Calculated properties

ZrTiGeSi3 (C2) by HSE06 → energy of formation -0.52 eV per atom
KRuSe2 (#160) by GGA-PBEsol (remark: without LO-TO splitting) → top optical phonon 232 cm⁻¹
BeO (P63/m), at 3 GPa by DD-r2SCANH → calculated band gap 10.35 eV [experiment: BeO (P63mc) at ambient pressure: band gap = 10.6 eV]
MgZn3TeSe3 (Pm) by GGA-PBEsol → shear modulus (Hill average) 22.56 GPa, Young's modulus (Hill average) 59.59 GPa, Poisson's ratio (Hill average) 0.321, longitudinal speed of sound in a polycrystal 4.170 km/s, transverse speed of sound in a polycrystal 2.141 km/s
InGa2AlSb4 (C2/m) by HSE06 → energy of formation 0.05 eV per atom
CsGaSe2 (#15) by r2SCAN+D4 → energy of formation -1.14 eV per atom
WPt (#51) by LDA → mean Fermi velocity 4.088 10⁵ m/s, shear modulus (Hill average) 169.0 GPa, Young's modulus (Hill average) 435.2 GPa, Poisson's ratio (Hill average) 0.287, longitudinal speed of sound in a polycrystal 5.154 km/s, transverse speed of sound in a polycrystal 2.815 km/s
Ti2WGe2Si4 (C222) by r²SCAN → density 6.939 g/cm³, mean distance to the nearest neighbour 2.544 Å, lattice constant a 4.758 Å, lattice constant b 8.261 Å, lattice constant c 6.541 Å, mean distance from the Ti site to its 14 nearest neighbours 2.837 Å
InGaAl4N3P3 (#8) by GGA-PBEsol → volume 15.7 Å³ per atom
Sn2CN4 (Aea2) by r²SCAN → static permittivity 10.5
LaPt2Ag3 (#191) by GGA-PBEsol → density of states within about 0.2 eV of the Fermi level 0.257 states/eV per atom, shear modulus (Hill average) 49.66 GPa, Young's modulus (Hill average) 132.3 GPa, elastic constant C11 196.9 GPa, elastic constant C12 107.5 GPa, elastic constant C13 85.21 GPa
chalcopyrite CuInTe2 by MS2 (remark: doubtful: it includes the strain energy of another functional's geometry) → energy of formation -0.23 eV per atom [experiment: formation enthalpy = -107.1 kJ/mol]
CaP (#189) by GGA-PBEsol → calculated band gap 0.27 eV
RuCuAl4 (#166) by r²SCAN → density of states within about 0.2 eV of the Fermi level 0.354 states/eV per atom, Drude plasma energy (mean over directions) 5.826 eV, Drude plasma energy (in the basal plane) 6.562 eV, Drude plasma energy (along c) 3.960 eV, resistivity times mean free path, ρλ (mean over directions) 11.98 10⁻¹⁶ Ω m², resistivity times mean free path, ρλ (in the basal plane) 9.739 10⁻¹⁶ Ω m²
RaInO6I (#149) by r2SCAN+D4 → volume 16.7 Å³ per atom
Ca2PI (#160) by PET-OMAD-S (machine-learned potential) → elastic constant C44 5.72 GPa, Poisson's ratio (Hill average) 0.322, longitudinal speed of sound in a polycrystal 3.863 km/s, transverse speed of sound in a polycrystal 1.980 km/s, elastic Debye temperature 215.0 K
Pb3Ge5 (Amm2) by LDA (remark: without LO-TO splitting) → top optical phonon 235 cm⁻¹
Ti4STe7 (#156) by r2SCAN+rVV10 → lowest optical phonon at the zone centre (negative if imaginary) 12.80 cm⁻¹
HgAlSF (#156) by rVV10 (remark: doubtful) → hole mass (harmonic mean over directions) 0.706 m_e
CaSbO2Cl (#11), +2% biaxial strain in the (001) plane by HSE06 → calculated band gap 4.40 eV
CdHg5S4Te2 (#156), +3% uniaxial strain along [11-20] by PET-MAD-S 1.6+D3(BJ) (machine-learned potential) (remark: without LO-TO splitting) → top optical phonon 278 cm⁻¹
SrCuTeF (#129) by r²SCAN → density 5.962 g/cm³, mean distance to the nearest neighbour 2.585 Å, lattice constant a 4.246 Å, lattice constant c 9.201 Å, mean distance from the Te site to its 4 nearest neighbours 2.658 Å [experiment: a = 4.247, c = 9.2 Å (diffraction cell quoted from ICSD entry 183708)]
KTlIn2Cl4 (P2/m) by DD-RSH-CAM → calculated band gap 3.45 eV
GaAlN2 (#160), -0.5% uniaxial strain along [11-20] by PBEsol on HSE06 bands with spin–orbit coupling → electron mobility at 300 K (across the stress, on average) 1410 cm²/(V s), hole mobility at 300 K (mean over directions) 76.26 cm²/(V s), hole mobility at 300 K (along the stress) 145.6 cm²/(V s), hole mobility at 300 K (across the stress, on average) 41.57 cm²/(V s) [experiment: Al0.5Ga0.5N (alloy, P63mc): electron mobility = 74 cm²/(V s) (film, 4.4e+18 carriers per cm³, n-type, Si-In co-doped); Al0.5Ga0.5N (alloy, wurtzite, P63mc): hole mobility = 2.7 cm²/(V s) (film, 2.2e+17 carriers per cm³, p-type, Mg-doped, on AlN/sapphire template)]
Pd5SnGe (#123) by GGA-PBEsol → energy of formation -0.56 eV per atom
AlSiS (R-3m) by PBEsol on HSE06 bands with spin–orbit coupling → electron mobility at 300 K (mean over directions) 61.54 cm²/(V s), electron mobility at 300 K (in the basal plane) 68.05 cm²/(V s), electron mobility at 300 K (in the strained plane, on average) 68.05 cm²/(V s), hole mobility at 300 K (mean over directions) 96.22 cm²/(V s), hole mobility at 300 K (in the basal plane) 144.3 cm²/(V s), hole mobility at 300 K (along c) 0.000 cm²/(V s)
BaTiF6 (#166), +1.2% uniaxial strain along [11-20] by GW (G0W0 from r2SCAN) → calculated band gap 8.53 eV
AgIn (#129) by GGA-PBEsol → lattice constant a 3.089 Å, lattice constant c 8.536 Å, density 9.080 g/cm³, mean distance to the nearest neighbour 2.926 Å
TiSnO4 (#119) by GGA-PBEsol (remark: without LO-TO splitting) → top optical phonon 760 cm⁻¹
AgZnAlSe3 (Cm) by r2SCAN+D3(BJ) → mean electron mass 0.15 electron masses
Y2ScInN4 (#65) by r²SCAN → longest distance from N to its first shell of neighbours 2.490 Å
MgHfAuZn (#216) by PET-OMat-S (machine-learned potential) → energy of formation -0.40 eV per atom